DFT results

At the LDA level, BeZnSeTe in Pmm2 (+3.6% biaxial strain in the (100) plane) shows an atomic volume of 22.8 Å3/atom.
At the PBE level, kesterite-type Cu2Se4SnZn ([001] axis strained uniaxially by -1.5%) shows an atomic volume of 23.9 Å3/atom. In experiments on unstrained Cu2Se4SnZn (I-42m), the volume is 22.93 Å³/atom (diffraction).
At the optB88-vdW level, MoS2Se6W3 in Pm, no. 6 ([010] axis strained uniaxially by +3%) shows an atomic volume of 21.0 Å3/atom.
At the LAK level, HfWO4 in P4/mmm shows an atomic volume of 10.5 Å3/atom.
At the PET-OMAD-S (machine-learned potential) level, CaF4Sr in R-3m, no. 166 shows an atomic volume of 14.6 Å3/atom.
According to PET-OMAD-S (machine-learned potential), BiGaS3 in R3c has an atomic volume of 21.9 Å3/atom.
At the PBE+D3(BJ) level, As2B5GaN4 in Amm2, no. 38 shows an atomic volume of 12.5 Å3/atom.
According to optB88-vdW, Fe in Fm-3m, no. 225 (remark: doubtful) has an atomic volume of 10.2 Å3/atom. Measurements on it find a volume of 11.58 Å³/atom (diffraction).
At the vdW-DF2 level, PdCd3 in Pm-3m shows an atomic volume of 21.2 Å3/atom.
At the PBEsol level, HfMo2V in P2/m, no. 10 shows an atomic volume of 15.9 Å3/atom.
According to PET-MAD-S 1.6+D3(BJ) (machine-learned potential), AlGaIn3Sb5 in Cm, no. 8 ([100] axis strained uniaxially by +1%) has an atomic volume of 32.2 Å3/atom.
According to PBE, H4Na2NiO10Se2 in P-1, no. 2 (-2% equibiaxial strain in (100)) has an atomic volume of 10.9 Å3/atom.
At the PET-OMat-S+D3(BJ) (machine-learned potential) level, SSeW in P-3m1, no. 164 (-1.5% equibiaxial strain in (0001)) shows an atomic volume of 18.4 Å3/atom.
According to GFN1-xTB (tight binding), GaAlAs2 in P3m1 has an atomic volume of 22.8 Å3/atom.
At the PET-MAD-S 1.6 (machine-learned potential) level, SnTiO2S in Pmm2 (at 5 GPa) shows an atomic volume of 14.7 Å3/atom.
According to PET-MAD-S 1.6 (machine-learned potential), 4H-SZn in P63mc, no. 186 (+1.6% equibiaxial strain in (0001)) has an atomic volume of 20.0 Å3/atom. In the lab, unstrained SZn (4-layer polytype, P63mc) shows a volume of 19.81 Å³/atom (diffraction).